First-principles data

- Al2GaP2As (Imm2): PET-MAD-S 1.6 (machine-learned potential) volume 21.2 Å³ per atom
- rhombohedral Hg₂PbGeO₆ (#155), 2:2 superlattice: DFT-PBEsol formation energy -0.86 eV per atom
- BiSbSe3, sheet, two layers, turned 180°, Se over Se: PBE+D3(BJ) (remark: doubtful) electron affinity 4.90 eV
- GaAlO3 (Cm): DFT-PBEsol electron effective mass 0.31 electron masses
- hexagonal HfTiCN (#187), 4:4 superlattice: DFT (LDA) density 9.942 g/cm³, mean distance to the nearest neighbour 2.161 Å, lattice constant a 3.072 Å, lattice constant c 20.63 Å, mean distance from N to its 6 nearest neighbours 2.202 Å, mean distance from C to its 6 nearest neighbours 2.186 Å
- GaTe (gallium(II) telluride), 2D sheet, double layer, interlayer rotation 180°, Te–Te eclipsed across the interface: PBE+D3(BJ) ionization energy 5.03 eV
- MoSTe, sheet: r2SCAN+rVV10 (remark: doubtful) electron affinity 3.32 eV
- orthorhombic FePt₂Ni (#47): DFT-PBEsol theoretical band gap 0.00 eV
- hexagonal LiCuF₂ (#194): DFT-PBEsol electron effective mass 0.87 electron masses
- Pt3SnPbTeS (R3m), 1 + 1 superlattice: DFT-PBEsol (remark: doubtful: it relaxed to a cell whose proportions differ from the given one's by over 8%) formation energy -0.27 eV per atom
- trigonal MoWSe₃Te (#156), 2:2 superlattice: HSE06@PBE theoretical band gap 1.05 eV
- tetragonal Ga₂AsP (#115): DFT-PBE electron effective mass 0.05 electron masses
- rhombohedral SnPbZrRuO₆ (#160), 1:1 superlattice: DFT-PBEsol (remark: doubtful: it includes the strain energy of another functional's geometry) formation energy -1.76 eV per atom
- GaSe, sheet: PBE+D3(BJ) electron affinity 3.79 eV
- rhombohedral LaYLuAlO₆ (#146), 2:2 superlattice: DFT-r2SCAN density 6.543 g/cm³, mean distance to the nearest neighbour 2.056 Å, lattice constant a 5.599 Å, lattice constant c 29.49 Å, mean distance from Y to its 6 nearest neighbours 2.273 Å, mean distance from Lu to its 6 nearest neighbours 2.242 Å
- tetragonal Cu₂OS (#115): LDA (VWN) density of states within about 0.4 eV of the Fermi level 0.438 states/eV per atom
- MgCdSi2As2P2 (P-4), 2 + 2 superlattice: DFT-r2SCAN formation energy -0.36 eV per atom
- orthorhombic SrCa (#59), 2:2 superlattice: DFT-PBEsol volume 45.9 Å³ per atom
- tetragonal FeMoCo₃Pt₃ (#115), 1:1 superlattice: SevenNet-l3i5 (machine-learned potential) volume 13.2 Å³ per atom
- monoclinic MoReS₂Te₂ (#8): rev-vdW-DF2 density of states within about 0.4 eV of the Fermi level 0.434 states/eV per atom
- rhombohedral InBNAs (#160): DFT-PBEsol density of states within about 0.4 eV of the Fermi level 0.042 states/eV per atom
- HfZrTi2Ge4 (P2/m), 2 + 2 superlattice: WC density of states within about 0.4 eV of the Fermi level 0.528 states/eV per atom
- SnGeS2Se2 (P3m1), 1 + 1 superlattice: PBE+D3(BJ) density 5.109 g/cm³, mean distance to the nearest neighbour 2.567 Å, lattice constant a 3.636 Å, lattice constant c 11.73 Å, mean distance from Sn to its 6 nearest neighbours 2.626 Å, mean distance from Ge to its 6 nearest neighbours 2.535 Å
- Na4SiGeO6 (Cm), 1 + 1 superlattice: HSE06@PBE theoretical band gap 5.37 eV
- TaS₂ (tantalum(IV) sulfide), 2D sheet: PBE+rVV10L density of states within about 0.2 eV of the Fermi level 0.741 states/eV per atom
- InS (indium(II) sulfide), 2D sheet, 180°-twisted bilayer with S in the hollow position: HSE03 electron affinity 4.40 eV
- monoclinic Co₂Cu₂AlGaAs₂ (#4), 2:2 superlattice: DFT-PBE mean distance from Ga to its 8 nearest neighbours 2.655 Å, mean distance from Al to its 8 nearest neighbours 2.618 Å
- tetragonal Cs₂SnPbCl₆ (#123), 2:2 superlattice: DFT-PBEsol electron effective mass 0.20 electron masses
- monoclinic Mg₃SbAs (#10), 1:1 superlattice: DFT-PBEsol theoretical band gap 0.35 eV
- cassiterite (stannic oxide): RPBE volume 12.9 Å³ per atom; vs lab value: volume 11.97 Å³/atom (diffraction)
- Bi₂SeTe₂, 2D sheet, bilayer, parallel stacking, Te over Te: DFT-r2SCAN (remark: doubtful) ionization energy 5.94 eV
- InGaSSe, 2D sheet, parallel-stacked bilayer, Se on top of S: PBE+D3(BJ) (remark: doubtful) ionization energy 6.28 eV